DFT results

- beta-Ge3N4 [P6_3/m], started as P63/m: DFT-PBE (remark: without LO-TO splitting) top zone-centre optical mode 868 cm-1; vs experiment: Ge3N4 (Fd-3m): highest zone-centre phonon = 856 cm⁻¹ (powder, Raman spectroscopy)
- GaP, on the lattice of GaAs: DFT (LDA) (remark: without LO-TO splitting) top zone-centre optical mode 324 cm-1; vs experiment: unstrained GaP (F-43m): highest zone-centre phonon = 366 cm⁻¹ (300 K, infrared reflectivity)
- α-YbH2, +2% uniaxial strain along [100], other dimensions held: DFT-PBEsol (remark: without LO-TO splitting) top zone-centre optical mode 1218 cm-1
- beta-Si3N4: DFT-PBEsol (remark: without LO-TO splitting) top zone-centre optical mode 1040 cm-1; vs experiment: highest zone-centre phonon = 1045 cm⁻¹ (beta, ceramic, 300 K, micro-Raman)
- ordered Ca3P0.5As1.5 [R-3m]: PET-MAD-S 1.6 (machine-learned potential) (remark: without LO-TO splitting) top zone-centre optical mode 269 cm-1
- Sc3CoBC3 [Cm]: PET-OMat-S (machine-learned potential) (remark: without LO-TO splitting) top zone-centre optical mode 1083 cm-1
- LiI [I4/mmm]: rev-vdW-DF2 (remark: without LO-TO splitting) top zone-centre optical mode 249 cm-1; vs experiment: LiI (Fm-3m): highest zone-centre phonon = 144 cm⁻¹ (film, far-infrared transmission)
- HfNiGe [F-43m], +2% biaxial strain in the (001) plane, other dimensions held: DFT-PBEsol (remark: without LO-TO splitting) top zone-centre optical mode 232 cm-1